Fe3Ge (space group Pm-3m), -1.5% uniaxial strain along [110], other dimensions held / PBE / density of states within about 0.2 eV of the Fermi energy: 0.714 states/eV per atom / average Fermi velocity: 2.441 10⁵ m/s / near-E_F spin polarization: -63.21 % / maximum spin magnetic moment on a single atom: 2.129 μ_B [lab value: unstrained Fe3Ge (Pm-3m): ordered moment = 2.2 μB (for Fe, by magnetisation measurements)]
ordered GaTe0.25Se0.5S0.25 (space group #160) / PBE+D3(BJ) / m_e*: 0.11 m_0
ilmenite-type ZnTiO3 (space group R-3) / LDA (remark: doubtful: it includes the strain energy of another functional's geometry) / heat of formation: -2.71 eV atom⁻¹ [lab value: formation enthalpy = -309.1 kcal/mol (298 K)]
Fe2Ni3Zn (space group #123) / MS2 / magnetic moment per atom: 1.16 μB/atom
Pd4GeSi (space group P-6m2) / PET-OMat-S (machine-learned potential) / lowest Γ-point phonon frequency excluding acoustic modes (imaginary reported as negative): -99.14 cm-1
SnGeSiO6 (space group #3) / rSCAN (remark: doubtful: it includes the strain energy of another functional's geometry) / heat of formation: -2.00 eV atom⁻¹
ordered In0.75Ga0.25P (space group #38), biaxial ε_∥ = +1.5%, (001) plane / LDA / m_e*: 0.05 m_0
Lu6Fe7Cu16 (space group #225) / PBE / maximum spin magnetic moment on a single atom: 2.730 μ_B
ordered CoP0.5As0.5 (space group #26), -3.6% equibiaxial strain in (001), other strain components zero / PBEsol (remark: doubtful) / strain energy E_s: 47.34 meV atom⁻¹
Lu4Sb3P (space group Pm-3m) / PBE+D4 (remark: doubtful) / v_L (polycrystal): 3.964 km s⁻¹ / isotropic aggregate V_S: 2.365 km s⁻¹ / elastic Debye temperature θ_D: 263.5 K
B20 osmium monosilicide, biaxial ε_∥ = -2%, (111) plane / PBEsol / strain energy E_s: 17.61 meV atom⁻¹ / average in-plane stress (tensile positive): -10.58 GPa
W3TaO8 (space group #10) / r2SCAN / heat of formation: -2.19 eV atom⁻¹
TiPO3, sheet / LDA (remark: doubtful) / electronic DOS g(E_F): 0.513 states/eV per atom / near-E_F spin polarization: -11.74 % / maximum spin magnetic moment on a single atom: 0.752 μ_B
InGaScAlO6 (space group R3), +1% uniaxial strain along [0001], other dimensions held / LDA / calculated minimum vertical band gap: 2.941 eV
Ba2LaRuO6 (space group #148), pressure: 1.5 GPa / PET-OMat-S (machine-learned potential) / volume: 15.9 Å3/atom [lab value: Ba2LaRuO6 (P-1) at ambient pressure: volume = 15.59 Å³/atom (diffraction)]
HfCrC (space group #156), in the unit cell of HfMoC / PBEsol / nearest-neighbor distance averaged over all atoms: 2.110 angstrom / mean Cr-site bond distance (CN = 3): 2.030 angstrom
Ba3ZrRu2O9 (space group #123) / MACE-MPA-0 (machine-learned potential) / lowest Γ-point phonon frequency excluding acoustic modes (imaginary reported as negative): 73.00 cm-1
ScInN2 (space group R-3m) / MACE-MPA-0 (machine-learned potential) / volume: 12.3 Å3/atom
NaCl-type lanthanum monotelluride / WC / C44: 8.39 GPa / isotropic Poisson ratio (VRH): 0.330
cubic SrTiO3 (space group Pm-3m), at 6 GPa / revPBE (remark: doubtful) / harmonic mean of the directional hole effective masses: 1.184 m_0
sodium metaphosphate (NaPO3) (space group #167) / MACE-MPA-0+D3(BJ) (machine-learned potential) / volume: 8.2 Å3/atom [lab value: NaPO3 (P21/c): volume = 13.00 Å³/atom (diffraction)]
KCdSb (space group #129), biaxial ε_∥ = +3%, (001) plane / WC / calculated E_g: 0.00 eV
Pb3Cd2Se5 (space group C2/m), +2% biaxial strain in the (001) plane / PBEsol / strain energy E_s: 6.397 meV atom⁻¹ / average in-plane stress (tensile positive): 2.015 GPa
ordered Hf0.4Zr0.6N (space group #166), -2.4% [1-100] uniaxial strain / PBEsol / lattice constant a: 3.145 angstrom / unit-cell parameter c: 39.69 angstrom / crystallographic density D_x: 10.12 g/cm³ / nearest-neighbor distance averaged over all atoms: 2.229 angstrom / shortest N–neighbor distance in the first coordination shell: 2.209 angstrom / longest center-to-vertex distance in the N coordination polyhedron: 2.299 angstrom
Ga3Al2As4P (space group R3m) / PBE / bulk modulus K: 66 GPa
Ge2PBr, sheet, both in-plane lattice constants changed by +1.2% / PBE / CBM depth below vacuum: 4.48 eV
B2 TaRu / r2SCAN / volume: 15.8 Å3/atom [lab value: volume = 16.19 Å³/atom (diffraction)]
NaTaS3 (space group #12), pressure: 2 GPa / PBEsol / calculated minimum vertical band gap: 1.003 eV
TaNb2N3 (space group #164), pressure: 5 GPa / vdW-DF / calculated E_g: 0.00 eV
ordered ZnS0.2Se0.4Te0.4 (space group #44) / PBEsol / volume: 23.8 Å3/atom
Ga3ScO6 (space group #146), in the unit cell of Ga3AlO6 / PBE / elastic Debye temperature θ_D: 622.0 K
AlVSe4 (space group #82), biaxial ε_∥ = -2.4%, (001) plane / PBEsol / volume: 24.4 Å3/atom